{"compound": "Nb2Ni7", "space_group": "C2/m", "system": "(001) surface plane, 5.9 Å film", "method": "r2SCAN+rVV10", "WF [eV]": 5.14}
{"compound": "F6NiRh", "space_group": "R-3", "system": "V_Rh^0 center, 32-atom cell", "method": "DFT (r2SCAN)", "total magnetic moment per cell [Bohr magnetons]": 9, "highest spin moment of any atom [Bohr magnetons]": 1.816}
{"compound": "Hf4S5Se5Zr", "space_group": "Cm", "system": "As_Se center (site 5 of 5), 1 in 10", "method": "TM", "remark": "doubtful: it includes the strain energy of another functional's geometry", "energy of substitution [eV]": 2.16}
{"compound": "CdMgS3Zn", "space_group": "Imm2", "method": "DFT (r2SCAN)", "hole effective mass mh* harmonically averaged over directions [m₀]": 0.541}
{"compound": "O4TiZn2", "space_group": "P4322", "system": "Hf_Ti center, 1 in 4", "method": "DFT (r2SCAN)", "energy of substitution [eV]": -0.78}
{"compound": "Cu5Ni", "space_group": "Amm2", "system": "(010) surface plane, 5.0 Å film", "method": "vdW-DF2", "remark": "doubtful: it includes the strain energy of another functional's geometry", "surface energy γ [J/m2]": 1.12}
{"compound": "MgO3Zn2", "space_group": "P-3m1", "system": "(11-20) surface plane, 6.0 Å film", "experiment": "MgO3Zn2 (alloy, P63mc): band gap = 3.99 eV (film, optical transmission)", "method": "OFR2", "calculated minimum direct band gap [eV]": 0.709}
{"compound": "ScSb3Se4Te2", "space_group": "Cm", "method": "r2SCAN+D3(BJ)", "electron effective mass [m₀]": 0.25}
{"compound": "AgAl2AuO4", "space_group": "P-6m2", "method": "hybrid DFT (HSE06)", "calculated maximum gap around the Fermi energy [eV]": 1.629, "calculated energy separation between the highest filled and lowest empty states [eV]": 1.629}
{"compound": "GaHf4Si", "space_group": "I422", "method": "DFT (PBEsol)", "Debye temperature from elastic constants [K]": 328.2}
{"compound": "CdGeN2", "space_group": "I-42d", "system": "(110) surface plane, 8.6 Å film", "method": "hybrid DFT (HSE06)", "calculated minimum direct band gap [eV]": 2.112}
{"compound": "CaPd2Sn", "system": "film with its surfaces parallel to the (001) planes, about 11 Å thick (on the ordered crystal's own axes), with Sr for the outermost Ca", "method": "hybrid DFT (HSE06)", "electronic DOS in a window of about ±0.2 eV centered on the Fermi energy [states/eV per atom]": 0.292}
{"compound": "Mg14MnY", "space_group": "P-6m2", "system": "Y_Mg^0 center (next to 10 Mg, 1 Mn and 1 Y), 32-atom cell", "method": "BEEF-vdW", "electronic DOS in a window of about ±0.4 eV centered on the Fermi energy [states/eV per atom]": 0.586, "spin polarization around the Fermi energy [%]": -12.88, "total magnetic moment per cell [Bohr magnetons]": 7.872, "highest spin moment of any atom [Bohr magnetons]": 3.836}
{"compound": "Ni6TaZn", "space_group": "P4/mmm", "system": "W_Ta center, 1 in 4", "method": "hybrid DFT (HSE06)", "electronic DOS in a window of about ±0.4 eV centered on the Fermi energy [states/eV per atom]": 0.446}
{"compound": "Ti2AgAl3", "space_group": "P3m1", "system": "(11-20) surface, 8.7 Å film", "method": "HSE12s", "remark": "doubtful: it includes the strain energy of another functional's geometry", "surface energy γ [J/m2]": 1.45}
{"compound": "As3Sc4Se", "space_group": "Cmmm", "system": "V_As^0 center (site 1 of 2), 32-atom cell, from the pure elements", "method": "DFT (r2SCAN)", "E_form [eV]": 3.93}